Simulation summary

Within PBEsol+D3(BJ), In2AlN3 (P3m1, trigonal) (10 GPa) is found to have an average volume per atom of 12.7 Å³ per atom.
PdNb2S4Se2 (C2/m, monoclinic) (-0.5% [010] uniaxial strain) was studied in HSE06+D3(BJ), where its average volume per atom equals 18.6 Å³ per atom.
SrMgZn2Ge2 (P-3m1) was studied in SCAN, where its average volume per atom equals 20.3 Å³ per atom.
KCdBiCl6 (P312, trigonal) was studied in PET-OMAD-S (machine-learned potential), where its average volume per atom equals 31.0 Å³ per atom.
MgZnHg4Se4Te2 (Cm, monoclinic) (4 GPa) was studied in HISS, where its average volume per atom equals 27.3 Å³ per atom.
In4AlN5 (I-4m2) was studied in DFT-HSE06, where its average volume per atom equals 14.3 Å³ per atom.
CaCdO2 (P4/mmm, tetragonal) was studied in DFT-PBEsol, where its average volume per atom equals 13.2 Å³ per atom.
Within SevenNet-0 (machine-learned potential), CuSc2O (R3m) (+3% biaxial strain in the (0001) plane) is found to have an average volume per atom of 14.5 Å³ per atom.
Within rigid-ion Morse (force field), BaCa3O4 (Cmmm, orthorhombic) is found to have an average volume per atom of 15.2 Å³ per atom.
CuSnBi (F-43m, cubic) (1.5 GPa) was studied in HSE12, where its average volume per atom equals 23.8 Å³ per atom.
BaCdSe2O6 (R-3, rhombohedral) was studied in DFT-PBEsol, where its average volume per atom equals 16.2 Å³ per atom. Experimentally, BaCdSe2O6 (Pnma) has a volume of 16.10 Å³/atom (273 K, diffraction).
Within DFT-PBEsol, Mg2Sc6NO (Fm-3m, cubic) is found to have an average volume per atom of 17.7 Å³ per atom.